At the optPBE-vdW level, Co3Zn (R-3m) shows a volume per atom of 11.6 Å³ per atom.
According to PBEsol, higher manganese silicide Mn4Si7 (+0.8% strain applied along the [001] axis) has a volume per atom of 11.7 Å³ per atom. As measured, unstrained Mn4Si7 (P-4c2) has a volume of 12.16 Å³/atom (diffraction).
At the PET-OMat-S (machine-learned potential) level, Ni7Mg (Fm-3m) ((001) plane strained biaxially by -0.5%) shows a volume per atom of 11.2 Å³ per atom.
At the r2SCAN+D3(BJ) level, GeSiC (Ima2) (at 1.5 GPa) shows a volume per atom of 13.3 Å³ per atom.